Computed values

MgZnO2 (space group Cm) by HSE06+D3(BJ)-ATM → calculated band gap 3.79 eV [observed: MgZnO2 (alloy, P63mc): band gap = 4.5 eV (film)]
K<sub>2</sub>TaNbO<sub>6</sub> (space group No. 123), (110) plane strained biaxially by +0.5% by HSE06@PBE → calculated band gap 3.47 eV [observed: unstrained KTa0.5Nb0.5O3 (alloy): band gap = 3.6 eV]